Calculated properties

rhombohedral Cl9Eu in R-3 / LDA / TD-DFT optical penetration depth δp at λ = 30.4 nm: 95.6 nm / TD-DFT optical penetration depth δp at λ = 58.4 nm: 11.0 nm / TDDFT reflectance at 30.4 nm: 0.38 % / TDDFT reflectance at 58.4 nm: 7.3 % / ratio of the absorption depth at 30.4 nm to that at 58.4 nm: 8.7
orthorhombic AgTbTe2 in P212121 / r²SCAN (remark: 4f moments left out) / magnetic moment per atom: 0.00 μB per atom
hexagonal CaCdPt in P-62m / r²SCAN / magnetic moment per atom: 0.00 μB per atom
tetragonal C2Lu2O7 in P42/m / r²SCAN / static relative permittivity: 6.3
triclinic B3KO8W in P1 / r²SCAN / ρ: 3.56 g/cm^3 / energy above the convex hull of competing phases: 82 meV/atom / cohesive energy (E_coh): 6.28 eV/atom
tetragonal Fe2Mn2N in P4/mmm / PBE, from the Fermi surface / average Drude plasma frequency: 2.72 eV
Tl2MgSe2 in P-4m2 / r²SCAN / clamped-ion permittivity ε∞ computed with the r2SCAN functional: 8.45
monoclinic Br7K5 in C2/m / HSE / calculated minimum vertical gap between the valence and conduction bands: 2.48 eV
L21 InPt2Sc / r²SCAN / magnetic moment per atom: 0.00 μB per atom
melilite FeO7Si2Sr2 / r²SCAN / E_form: -2.94 eV/atom
orthorhombic MgRh3 in Imm2 / r2SCAN with spin-orbit coupling / Fermi-surface-averaged spin splitting in r²SCAN: 36 meV
orthorhombic AuITe2 in Pmma / r2SCAN+rVV10 / volume per atom: 34.1 Å3/atom [measured: volume = 30.24 Å³/atom (diffraction)]